MACE-MPA-0 (machine-learned potential) run on BIn₃As₄ [Amm2] finished: cell volume per atom = 25.4 Å³ per atom
DFT (LDA) run on SbAgO3 [Fd-3m] finished: cell volume per atom = 13.3 Å³ per atom [experiment: volume = 13.44 Å³/atom (298 K, diffraction)]
rev-vdW-DF2 run on Ga₃Li [Pm3̄m] finished: cell volume per atom = 16.6 Å³ per atom
SevenNet-l3i5 (machine-learned potential) run on PtNiFe₂B₄ [Pm], -3% biaxial strain parallel to (001) finished: cell volume per atom = 8.8 Å³ per atom
r2SCAN+rVV10 run on lithium calcium germanate (Li₂CaGeO₄) [I4̄2m], -1% biaxial strain parallel to (001) finished: cell volume per atom = 10.7 Å³ per atom [experiment: unstrained Li2CaGeO4 (I-42m): volume = 10.89 Å³/atom (diffraction)]
DFT-PBE run on Ru₃NbO₈ [Cmmm], +2% biaxial strain parallel to (100) finished: cell volume per atom = 11.3 Å³ per atom
optB88-vdW run on SnGeSeTe [Pmn21], +1% uniaxial strain along [001] finished: cell volume per atom = 30.3 Å³ per atom
DFT-PBE run on Nb₂Se₃ [P2₁/m], [100] axis strained uniaxially by +2.4% finished: cell volume per atom = 20.9 Å³ per atom [experiment: unstrained Nb2Se3 (P21/m): volume = 20.02 Å³/atom (diffraction)]